Simulation summary

compound; symmetry; case; theory; remark; result; experimental value
Li2NiMn3O8; R-3m; +1% biaxial strain in the (0001) plane, other dimensions held; HSE06; not the ground state; largest single-site spin moment (m_max) 2.721 μB; LiNi0.5Mn1.5O4 (P4332): ordered moment 2.8 μB (for Mn, at 5 K, by neutron diffraction, on a powder)
LiLaPbP2; No. 47; +1.5% uniaxial strain along [100]; PBE; -; "longest La–X distance (X = first-shell neighbor) 3.144 Å; avg. transverse strain εT -0.248 %"; -
MnI2; -; two-dimensional crystal, on the lattice of MgI2; PBEsol; -; electron affinity χ 4.40 eV; -
In6TeSSe4; -; two-dimensional crystal, +3.2% uniaxial strain in its plane, at right angles to a shortest lattice vector; r²SCAN; -; "lattice constant a 4.033 Å; unit-cell parameter b 21.71 Å; average distance from each atom to its closest neighbor 2.650 Å; out-of-plane distance between the outermost atoms 5.549 Å; distance from sulfur to the closest atom in its first coordination shell 2.554 Å; longest S–X distance (X = first-shell neighbor) 2.559 Å"; -
ordered Cd0.2Hg0.8S0.8Te0.2; No. 160; -; Stillinger-Weber (force field); -; "isotropic shear modulus μ (Hill approximation) 22.65 GPa; VRH Young's modulus 60.43 GPa; elastic stiffness constant C11 90.74 GPa; elastic stiffness constant C12 45.79 GPa; elastic stiffness constant C13 43.42 GPa; elastic stiffness constant C33 99.56 GPa"; -
SrSnTi2O6; P4/mmm; -; MACE-MPA-0 (machine-learned potential); -; "isotropic shear modulus μ (Hill approximation) 91.85 GPa; VRH Young's modulus 235.4 GPa; elastic stiffness constant C11 303.9 GPa; elastic stiffness constant C12 113.7 GPa; elastic stiffness constant C13 115.4 GPa; elastic stiffness constant C33 318.0 GPa"; -
HfSSe; No. 12; -; LDA; -; hole effective mass mh* harmonically averaged over directions 0.238 m_0; -
Au3Sn; No. 225; -; PBEsol; -; ΔHf -0.04 eV atom⁻¹; -